Formula & Symmetry & Case & Theory & Remark & Result & experiment \\
\hline
D022 MoAl$_{3}$ & - & - & DFT (LDA) & - & average volume per atom 15 Å^3/atom & MoAl3 (Cm): volume = 15.11 Å³/atom (diffraction) \\
HgPSe$_{2}$ & R$\bar{3}$m, #166 & - & PET-OMat-S (machine-learned potential) & - & bulk modulus K 58 GPa & - \\
zinc blende TaC & - & at 3 GPa & DFT (PBE) & doubtful: it includes the strain energy of another functional's geometry & ΔH relative to the NaCl-type structure 575.2 meV per atom & - \\
Ni4GeSi & Pmn21 & - & DFT (PBEsol) & - & mean density of states in a window of roughly ±0.4 eV centred on E$_{F}$ 0.434 states/eV per atom & - \\
Ti$_{2}$SiTe$_{6}$ & C2/m, #12 & - & PBE+D3(BJ) & - & mean density of states in a window of roughly ±0.2 eV centred on E$_{F}$ 0.456 states/eV per atom & - \\
Pb$_{3}$SiS$_{8}$ & R$\bar{3}$m, #166 & +0.8% biaxial strain in the (0001) plane & PET-MAD-S 1.6 (machine-learned potential) & - & E$_{strained}$ − E$_{unstrained}$ 0.591 meV per atom; average of the two in-plane principal stresses (tension taken as positive) 0.496 GPa & - \\
ZrTi$_{3}$O$_{8}$ & Cmmm, #65 & -1.6% biaxial strain in the (010) plane & rigid-ion Morse (force field) & - & average volume per atom 11 Å^3/atom & - \\
WMoSe$_{4}$ & Pmmn, #59 & -4.5% uniaxial strain along [001] & PET-OMAD-S+D3(BJ) (machine-learned potential) & - & lowest optical-branch frequency at the BZ center (negative for an imaginary mode) 28.85 cm^-1 & - \\
WMo$_{2}$TiSe$_{8}$ & P$\bar{6}$m2, #187 & - & GFN1-xTB (tight binding) & - & mean density of states in a window of roughly ±0.4 eV centred on E$_{F}$ 0.398 states/eV per atom & - \\
YSi$_{2}$TaO$_{8}$ & I$\bar{4}$m2, #119 & +2% uniaxial strain along [100], other dimensions held & DFT (r2SCAN) & - & calculated direct band gap 3.794 eV & - \\
zinc-blende InP & F-43m & - & PET-OMat-S+D3(BJ) (machine-learned potential) & - & average volume per atom 26 Å^3/atom & volume = 25.41 Å³/atom (diffraction) \\
Y$_{2}$Sc$_{2}$AlN$_{5}$ & Cm, #8 & - & revPBE & - & m$_{e}$* 0.28 m_e & - \\
wurtzite SiGe & - & - & PET-OMat-S (machine-learned potential) & - & formation enthalpy 0.0 eV atom⁻¹ & - \\
Ge$_{7}$Si & Amm2, #38 & +4.5% shear strain between [001] and [100] & GFN1-xTB (tight binding) & - & E$_{strained}$ − E$_{unstrained}$ 6.110 meV per atom; σ$_{shear}$ 1.791 GPa & - \\
SrZrO3 & Pnma & - & DFT (PBEsol) & - & average volume per atom 14 Å^3/atom & volume = 13.79 Å³/atom (diffraction) \\
SrCaHf$_{2}$O$_{6}$ & Imm2, #44 & - & PBE+U & - & bulk modulus K 157 GPa & - \\
CrOCl & - & two-dimensional structure & DFT (PBE) & - & ionization energy 5.6 eV & - \\
In3GaTe2Se2 & P3m1 & - & PET-OMAD-S+D3(BJ) (machine-learned potential) & - & C$_{44}$ 10.83 GPa & - \\
AuPd$_{2}$NiSi$_{4}$ & Pm, #6 & - & DFT (r2SCAN) & doubtful: it includes the strain energy of another functional's geometry & formation enthalpy -0.3 eV atom⁻¹ & - \\
Co$_{2}$PdNiGe$_{4}$ & Pm, #6 & +1.5% biaxial strain in the (001) plane, other dimensions held & DFT (r2SCAN) & - & calculated VBM–CBM gap 0.0 eV & - \\
YScAl$_{2}$N$_{4}$ & Pmm2, #25 & - & r²SCAN+rVV10 & - & calculated VBM–CBM gap 1.2 eV & - \\
Cu$_{8}$SbAs$_{3}$ & Amm2, #38 & - & DFT (PBE) & - & average volume per atom 15 Å^3/atom & - \\
Sn3SiGe2 & Imm2 & -1% biaxial strain in the (001) plane & DFT (r2SCAN) & - & average volume per atom 28 Å^3/atom & - \\
NaI & Fm-3m & at 1 GPa & DFT (PBEsol) & - & calculated direct band gap 3.674 eV & NaI (Fm-3m) at ambient pressure: band gap = 5.9 eV (300 K, Tl-activated scintillator) \\